Simulation summary

DFT (r2SCAN) gives FePd3 (Pm-3m, No. 221) (in the unit cell of FeCo3) a magnetic moment of 1.06 μB per atom. Measurements on unstrained FePd3 (Cu3Au type, Pm-3m) find a saturation moment per atom of 1.09 μB (0 K, ordered state).
DFT-PBEsol gives manganese(II) selenide (MnSe) (R-3m, No. 166) (biaxially strained by +1.5% in the (0001) plane) a magnetic moment of 0.00 μB per atom.
PW91 gives FeCoPtNi (Pmmm, No. 47) (biaxially strained by +1.6% in the (001) plane) a magnetic moment of 1.41 μB per atom. As measured, unstrained Fe0.25Co0.25Ni0.25Pt0.25 (alloy, Fm-3m) has a saturation moment per atom of 1.464 μB (magnetization isotherm at 50 K).
WC gives BiFeO3 (R3c) (remark: not the ground state) a magnetic moment of 0.63 μB per atom. In experiments on BiFeO3 (perovskite), the saturation moment per atom is 0.01 μB (in a saturating field, 5 K, weak ferromagnetism of canted antiferromagnet, epitaxial film, SQUID magnetometry).
DFT-PBEsol predicts that CrTiCN (Cm, No. 8) (biaxially strained by +0.75% in the (001) plane) has a magnetic moment of 0.00 μB per atom.
DFT-PBE gives CoPdCu (P-3m1, No. 164) (biaxially strained by +1.5% in the (0001) plane) a magnetic moment of 0.64 μB per atom.
DFT (LDA) predicts that Heusler FeCo2In (Fm-3m) (at 9 GPa) has a magnetic moment of 1.28 μB per atom.
r2SCAN+rVV10 predicts that WVS2Se2 (P3m1, No. 156) (biaxially strained by +3% in the (0001) plane) has a magnetic moment of 0.17 μB per atom.
PBE+U gives SrCu3Cr4O12 (Im-3, No. 204) a magnetic moment of 0.25 μB per atom.
PBEsol0 predicts that cubic cesium manganese trifluoride (remark: not the ground state) has a magnetic moment of 1.00 μB per atom.
r2SCAN+D3(BJ) predicts that TaTiV2O8 (Cm) (-1% biaxial strain in the (001) plane) has a magnetic moment of 0.25 μB per atom.
DFT-PBEsol predicts that BaCaFe2O6 (P4/mmm, No. 123) (AFM, alternating (001) planes) has a magnetic moment of 0.00 μB per atom.
DFT (LDA) gives Fe4Co3Pd (Im-3m) a magnetic moment of 2.04 μB per atom.
RPBE gives layered Li2MnO3 (C2/m, No. 12) ([100] axis strained uniaxially by +0.75%) (remark: not the ground state) a magnetic moment of 0.50 μB per atom.
DFT-PBE gives WVO4 (Cmmm) a magnetic moment of 0.00 μB per atom.
DFT (LDA) predicts that MoCrSb4 (P2/m, No. 10) has a magnetic moment of 0.00 μB per atom.
revPBE predicts that CuMnCl4 (Cmmm) has a magnetic moment of 0.67 μB per atom.
DFT-PBE predicts that GdInGa2O6 (Cm, No. 8) has a magnetic moment of 0.70 μB per atom.
DFT-PBE gives TaMoO4 (P21/c) a magnetic moment of 0.49 μB per atom.
PBE+U predicts that orthorhombic yttrium orthochromite has a magnetic moment of 0.00 μB per atom.
DFT-PBE predicts that Co2NiMn (I4/mmm) has a magnetic moment of 1.75 μB per atom.
DFT (r2SCAN) predicts that MnFeAu2 (Pmmm, No. 47) (in the unit cell of MnFePt2) has a magnetic moment of 0.00 μB per atom.
DFT (r2SCAN) gives VSeO4 (P2_1/c, No. 14) a magnetic moment of 0.17 μB per atom.
WC gives manganese(II) telluride (MnTe) (P6_3/mmc, No. 194) (biaxially strained by +3% in the (11-20) plane) a magnetic moment of 0.00 μB per atom.
DFT (LDA) gives Mn9InGa2 (P-62m, No. 189) (biaxially strained by +1% in the (0001) plane) a magnetic moment of 0.26 μB per atom.
LAK gives W3MoCrN5 (P3m1, No. 156) (remark: doubtful) a magnetic moment of 0.20 μB per atom.
DFT-PBEsol gives Pb2CuTeO6 (I4/m, No. 87) a magnetic moment of 0.10 μB per atom.
PBE+U gives SrEuAu2 (Pnma) a magnetic moment of 0.00 μB per atom.
DFT-PBE gives Fe3Pt2Ni3 (Pmmm, No. 47) ((010)-plane biaxial strain: +1%, cell clamped out of plane) a magnetic moment of 1.43 μB per atom.
WC gives BaMn2Bi2 (I4/mmm, No. 139) (remark: not the ground state) a magnetic moment of 1.54 μB per atom.
DFT-PBE predicts that Y11Mn4In9 (Cmmm, No. 65) has a magnetic moment of 0.45 μB per atom.
WC gives PdCo3 (R-3m, No. 166) ((0001)-plane biaxial strain: -2.25%, cell clamped out of plane) a magnetic moment of 1.33 μB per atom.